First-principles data

## zirconium tetraiodide (ZrI4) in P-43m, biaxially strained by -1% in the (001) plane
PBE0@PBE results
theoretical minimum direct energy gap: 4.625 eV

## Na2LiF3 in P-3m1, +2% (0001) biaxial strain, out-of-plane dimension fixed
HSE06@PBE results
theoretical minimum direct energy gap: 8.520 eV

## InAlSb2 in P-4m2
GW (G₀W₀@LDA) results
theoretical minimum direct energy gap: 1.051 eV

## BiSbTe3 in R3m, at 4.5 GPa
WC results
remark: doubtful: the gap is so narrow that the bands may be crossed or inverted
theoretical minimum direct energy gap: 0.051 eV

## 2H-copper scandium oxide in P63/mmc, biaxially strained by -3% in the (0001) plane
GW (G₀W₀@PBE) results
theoretical minimum direct energy gap: 3.448 eV
observed: unstrained CuScO2 (3-layer polytype, R-3m): optical gap = 3.88 eV (powder, UV-vis absorption spectra)

## Sr2ZrHfO6 in I4/m
DFT (PBEsol) results
theoretical minimum direct energy gap: 3.915 eV

## SnGe2O6 in C2, -1% biaxial strain in the (010) plane
DFT-LDA results
remark: doubtful: it relaxed to a cell whose proportions differ from the given one's by over 8%
theoretical minimum direct energy gap: 2.260 eV

## BaPbTiSnO6 in P42/mmc
DFT (PBE) results
theoretical minimum direct energy gap: 2.717 eV